Computed values

ScBi₂FeO₆ (scandium bismuth iron oxide) (R3) by PBEsol+U -> net moment 0.50 μB/atom
CdInAlO4 (R3m), +0.75% biaxial strain in the (0001) plane by GGA-PBEsol (remark: without LO-TO splitting) -> top optical phonon 676 cm-1
Ga₄PAs₂Sb (P3m1) by GGA-PBEsol -> energy of formation -0.23 eV/atom
PdPt₃SiGe₃ (Pm) by GGA-PBEsol -> shortest distance from Pd to its first shell of neighbours 2.488 Å, longest distance from Pd to its first shell of neighbours 3.001 Å
Hg5Se2Te3 (R3m), +2% biaxial strain in the (001) plane by GGA-PBE -> lowest optical phonon at the zone centre (negative if imaginary) 15.53 cm⁻¹
Li₂Ag₂Sn₂Sb₃As (Fmm2), -0.8% (100) biaxial strain by PET-OMat-S (machine-learned potential) -> volume 27.0 Å³/atom
WMoSe₂Te₂ (P3m1), at 3 GPa by DFT-LDA -> calculated band gap 0.46 eV
cubic TiC, +1.5% (001) biaxial strain by LAK -> lowest optical phonon at the zone centre (negative if imaginary) 507.3 cm⁻¹
RuCo₂Si₆ (ruthenium cobalt silicide) (Immm) by GGA-PBEsol -> volume 13.2 Å³/atom
Mg₃Sb₂ (magnesium antimonide) (P-3m1), (11-20) biaxial strain, ε∥ = +1%, ε⊥ = 0 by r²SCAN -> lowest optical phonon at the zone centre (negative if imaginary) 75.09 cm⁻¹
Cr4AlPbC2 (P-6m2) by PET-OMat-S (machine-learned potential) -> elastic constant C44 25.08 GPa
1T-PtSe₂ (P-3m1) by DFT-LDA (remark: doubtful) -> mean Fermi velocity 4.484 10⁵ m/s
InSbTe₃, freestanding sheet, biaxially strained in plane by +1.5% by PET-OMat-S (machine-learned potential) -> energy relative to the unstrained cell 3.244 meV/atom, mean in-plane stress, positive in tension 1.042 N/m
InGaSe2, sheet, +3% biaxial strain in its plane by BLYP -> calculated smallest direct gap 0.745 eV
HfTaCSi (R3m) by PET-OMat-S (machine-learned potential) -> bulk modulus 178 GPa
alpha-Si3N4 (P31c), +0.5% biaxial strain in the (0001) plane by GGA-PBE -> mean electron mass 0.72 m_e; vs experiment: Si3N4 (amorphous): electron mass 0.5 m_e (film, approximate value)
β-CsCl by GGA-PBEsol (remark: without LO-TO splitting) -> top optical phonon 98 cm-1; vs experiment: CsCl (Pm-3m): highest zone-centre phonon 101 cm⁻¹ (film, far-infrared transmission)
Mg₂Cd₄S₃Se₃ (P3m1) by PET-MAD-S 1.6 (machine-learned potential) -> volume 26.2 Å³/atom
rhombohedral GeSe, +2% (0001) biaxial strain by GGA-PBEsol (remark: without LO-TO splitting) -> top optical phonon 99 cm-1; vs experiment: unstrained GeSe (gamma, hexagonal layered, P63mc): highest zone-centre phonon 269 cm⁻¹ (Raman spectroscopy)
Bi₂InSbTe₆ (R3m), -2.4% (0001) biaxial strain by PBE+D3(BJ) -> lattice constant a 4.223 Å, lattice constant c 61.12 Å, density 7.496 g/cm³, mean distance to the nearest neighbour 3.019 Å, shortest distance from Te to its first shell of neighbours 2.890 Å, longest distance from Te to its first shell of neighbours 3.230 Å
NaSbTe2 (R-3m), +2.4% uniaxial strain along [0001] by DFT-LDA (remark: doubtful) -> hole mass (harmonic mean over directions) 0.607 m_e
IrCoNiSi₆ (iridium cobalt nickel silicide) (I4mm), at 6 GPa by MACE-MPA-0 (machine-learned potential) -> volume 13.5 Å³/atom
PbVSe3 (Pm-3m) by r2SCAN+rVV10 (remark: not the ground state) -> calculated band gap 0.00 eV
Cu₂MnN₂ (copper manganese nitride) (P-3m1) by GGA-PBEsol -> volume 9.4 Å³/atom